DFT results

Calculations on TaKSe2 in P63/mmc with DFT-r2SCAN (remark: without LO-TO splitting) yield a highest optical phonon frequency at Γ of 263 cm-1.
With DFT-r2SCAN, we obtain for Li2HPO4 in Pnma (remark: without LO-TO splitting) a highest optical phonon frequency at Γ of 3432 cm-1.
With r2SCAN+rVV10, we obtain for BiCsS2 in R-3m (remark: without LO-TO splitting) a highest optical phonon frequency at Γ of 257 cm-1.
Calculations on YLaO2Se in P3m1 with DFT-r2SCAN (remark: without LO-TO splitting) yield a highest optical phonon frequency at Γ of 427 cm-1.
With DFT-r2SCAN, we obtain for AgBiS2 in C2/m (remark: without LO-TO splitting) a highest optical phonon frequency at Γ of 268 cm-1.
With r2SCAN+rVV10, we obtain for K2SnS3 in Cmc21 (remark: without LO-TO splitting) a highest optical phonon frequency at Γ of 383 cm-1.
Calculations on MoO3 in Ima2 with r2SCAN+rVV10 (remark: without LO-TO splitting) yield a highest optical phonon frequency at Γ of 1028 cm-1. As measured, MoO3 (Pnma) has a highest zone-centre phonon of 1004 cm⁻¹ (298 K, b_u Mo-O1 stretch, infrared spectroscopy).
Calculations on Cu3TlS2 in C2/m with DFT-r2SCAN (remark: without LO-TO splitting) yield a highest optical phonon frequency at Γ of 328 cm-1.
With DFT-r2SCAN, we obtain for huntite-type YGa3B4O12 in R32 (remark: without LO-TO splitting) a highest optical phonon frequency at Γ of 1328 cm-1. Experiment gives it a highest zone-centre phonon of 1330 cm⁻¹ (powder, IR absorption in KBr).
With DFT-r2SCAN, we obtain for Na2AuAs in Cmcm (remark: without LO-TO splitting) a highest optical phonon frequency at Γ of 232 cm-1.
Calculations on NbHgO3 in P-1 with r2SCAN+D4 (remark: without LO-TO splitting) yield a highest optical phonon frequency at Γ of 779 cm-1.
With DFT-r2SCAN, we obtain for Ca8Si19O40F12 in P1 (remark: without LO-TO splitting) a highest optical phonon frequency at Γ of 1233 cm-1.
Calculations on defect chalcopyrite CdGa2Te4 in I-4 with r2SCAN+rVV10 (remark: without LO-TO splitting) yield a highest optical phonon frequency at Γ of 217 cm-1. In the lab, it shows a highest zone-centre phonon of 234 cm⁻¹ (Raman scattering).
With r2SCAN+rVV10, we obtain for Zn2NH2F3 in Pnma (remark: without LO-TO splitting) a highest optical phonon frequency at Γ of 3515 cm-1.
Calculations on Ga2O3 in P21 with DFT-r2SCAN (remark: without LO-TO splitting) yield a highest optical phonon frequency at Γ of 776 cm-1. In experiments on Ga2O3 (β, C2/m), the highest zone-centre phonon is 766.7 cm⁻¹ (298 K, Ag(10), highest Raman-active mode).
With r2SCAN+rVV10, we obtain for LiSbS2 in Cmc21 (remark: without LO-TO splitting) a highest optical phonon frequency at Γ of 339 cm-1.
With DFT-r2SCAN, we obtain for Li3AsSe4 in I-42m (remark: without LO-TO splitting) a highest optical phonon frequency at Γ of 375 cm-1.
With r2SCAN+rVV10, we obtain for LuLaN2 in R-3m (remark: without LO-TO splitting) a highest optical phonon frequency at Γ of 540 cm-1.
Calculations on SnLu2K2O6 in Cmcm with DFT-r2SCAN (remark: without LO-TO splitting) yield a highest optical phonon frequency at Γ of 535 cm-1.
With r2SCAN+rVV10, we obtain for SnK2As2 in Ibam (remark: without LO-TO splitting) a highest optical phonon frequency at Γ of 238 cm-1.
Calculations on K2TeSe4 in C2/m with r2SCAN+rVV10 (remark: without LO-TO splitting) yield a highest optical phonon frequency at Γ of 252 cm-1.
With DFT-r2SCAN, we obtain for ordered K0.5Na0.5IO3 in R3 (remark: without LO-TO splitting) a highest optical phonon frequency at Γ of 797 cm-1.
With DFT-r2SCAN, we obtain for Ba(N3)2 in C2/m (remark: without LO-TO splitting) a highest optical phonon frequency at Γ of 2164 cm-1.
With r2SCAN+rVV10, we obtain for AlSCNCl2 in Pm (remark: without LO-TO splitting) a highest optical phonon frequency at Γ of 2136 cm-1.